Simulation summary

## low quartz (silicon(IV) oxide), under uniaxial strain of +2% in the [0001] direction
non-SCC DFTB (tight binding) results
E$_{strain}$: 1.064 meV per atom
tension-positive uniaxial stress: 1.364 GPa

## LiCrO$_2$ (lithium chromite) [C2/m, No. 12]
r²SCAN results
atomic volume: 8.7 Å^3/atom
experiment: LiCrO2 (R-3m): volume = 8.76 Å³/atom (diffraction)